Q: What does DFT (LDA) give for Mg4GeSiO8 [P3m1] (under biaxial strain of +3% in the (0001) plane)?
A: The volume is 11 Å³/atom.

Q: What does CHGNet 0.3.0+D3(BJ) (machine-learned potential) give for W3MoS8 [P-6m2] (ε_[1-100] = -0.5%, uniaxial)?
A: The volume is 18 Å³/atom.

Q: What does HSE06@PBE give for MgSn3O4 [Cm]?
A: The calculated smallest direct gap is 2.122 eV.

Task: estimate the DFT-PBE result for HfZrSnTe6 [P3m1].
Answer: calculated band gap 0.0 eV

Task: estimate the rev-vdW-DF2 result for GeSnS2 [Pma2].
Answer: volume 24 Å³/atom

Q: What does optB88-vdW give for AgCuBr2 [P3m1] (under biaxial strain of +1.5% in the (0001) plane, other dimensions fixed)?
A: The electron effective mass is 0.18 m_e.

Q: What does PBE+U give for LiMnAs2O7 [C2]?
A: The magnetic moment is 0.0 μB/atom.

Q: What does DFT-PBE give for low cristobalite (silica) (ε_[110] = -1%, uniaxial) (remark: doubtful: the reference from which the result counts may be unsound)?
A: The energy relative to the unstrained cell is 0.297 meV/atom and the uniaxial stress, positive in tension is -0.675 GPa.

Q: What does hybrid DFT (HSE06) give for Cu2InGaO4 [P-3m1] (+3.38% [1-100]/[0001] shear strain)?
A: The calculated band gap is 1.9 eV.

Q: What does GFN1-xTB (tight binding) give for WMo3S6Se2 [Pm] (ε_[010] = -0.5%, uniaxial) (remark: doubtful: it relaxed to a cell whose proportions differ from the given one's by over 8%)?
A: The hole mass (harmonic mean over directions) is 0.983 m_e, the energy relative to the unstrained cell is 0.208 meV/atom and the uniaxial stress, positive in tension is -0.753 GPa.

Task: estimate the DFT (r2SCAN) result for TaWSi4 [C2/m].
Answer: calculated band gap 0.0 eV

Task: estimate the optB88-vdW result for HfTe2 [P63mc].
Answer: bulk modulus 26 GPa

Q: What does r2SCAN+D3(BJ) give for Ga2B2N3P [P3m1]?
A: The volume is 12 Å³/atom.

Q: What does DFT (r2SCAN) give for NiAs-type AuSn?
A: The volume is 23 Å³/atom.
Experimentally, it has a volume of 22.35 Å³/atom (diffraction).

Q: What does DFT (r2SCAN) give for LiV2F7 [C2/c]?
A: The magnetic moment is 0.4 μB/atom.

Q: What does DFT (r2SCAN) give for a 2D slab of B2PN?
A: The electron affinity is 3.0 eV.